With r²SCAN+D3(BJ), we obtain for C10H12N2O8S2 (No. 2) (biaxial ε∥ = +1%, (001) plane) a volume of 10.2 Å³/atom. In experiments on unstrained C10H12N2O8S2 (P-1), the volume is 10.53 Å³/atom (diffraction).

Calculations on FePdNi (No. 107) with PBEsol yield an energy relative to the C2/m structure of 8.55 meV/atom, a Poisson's ratio (Hill average) of 0.316, a longitudinal speed of sound in a polycrystal of 5.669 km/s, a transverse speed of sound in a polycrystal of 2.941 km/s and an elastic Debye temperature of 425.4 K.